RhAs3 (Im-3): theory against experiment

### Density
| source | value | notes |
|---|---|---|
| lab | 7.21 g/cm³ | skutterudite, 298 K, X-ray density |
| PBE | 6.93 g/cm³ | calculated |
| r2SCAN | 7.09 g/cm³ | calculated |
| r2SCAN+rVV10 | 7.15 g/cm³ | calculated |

### Bulk modulus
| source | value | notes |
|---|---|---|
| lab | 130 GPa | skutterudite |
| vdW-DF-cx | 128 GPa | calculated |
| AM05 | 131 GPa | calculated |
| HSE06 | 135 GPa | calculated |
| PBE | 116 GPa | calculated |
| LAK | 107 GPa | calculated |
| r2SCAN+rVV10 | 133 GPa | calculated |
| PBE+D3 | 127 GPa | calculated |
| r2SCAN | 128 GPa | calculated |
| PBEsol | 132 GPa | calculated |
| PET-OMat, Reuss's bound at 300 K, on a structure that the potential relaxed and DFT didn't | 110 GPa | calculated |
| r2SCAN0 | 144 GPa | calculated |
| PBE0 | 136 GPa | calculated |
| LDA | 139 GPa | calculated |
| HSE06+D3 | 149 GPa | calculated |

### Volume
| source | value | notes |
|---|---|---|
| lab | 18.86 Å³/atom | diffraction |
| revPBE | 19.91 Å³/atom | calculated |
| optB86b-vdW | 19.31 Å³/atom | calculated |
| PBE0 | 18.86 Å³/atom | calculated |
| r2SCAN+D4 | 18.98 Å³/atom | calculated |
| r2SCAN+D3 | 18.91 Å³/atom | calculated |
| RPBE | 20.01 Å³/atom | calculated |
| revTPSS | 19 Å³/atom | calculated |
| vdW-DF-cx | 19.03 Å³/atom | calculated |
| rev-vdW-DF2 | 19.41 Å³/atom | calculated |
| r2SCAN | 19.19 Å³/atom | calculated |
| OFR2 | 18.97 Å³/atom | calculated |
| LDA | 18.52 Å³/atom | calculated |
| PBE | 19.63 Å³/atom | calculated |
| PBEsol | 18.89 Å³/atom | calculated |

### Lattice constant a
| source | value | notes |
|---|---|---|
| lab | 8.443 Å | skutterudite, 298 K |
| lab | 8.445 Å | skutterudite |
| LDA | 8.4 Å | calculated |
| revPBE+D3 | 8.427 Å | calculated |
| rVV10 | 8.668 Å | calculated |
| BLYP | 8.74 Å | calculated |
| PBE0 | 8.451 Å | calculated |
| AM05 | 8.446 Å | calculated |
| r2SCAN | 8.499 Å | calculated |
| OFR2 | 8.467 Å | calculated |
| HSE06 | 8.455 Å | calculated |
| rev-vdW-DF2 | 8.532 Å | calculated |
| r2SCANh | 8.467 Å | calculated |
| HSE06+D3 | 8.353 Å | calculated |
| PBE | 8.565 Å | calculated |
| r2SCAN+rVV10 | 8.473 Å | calculated |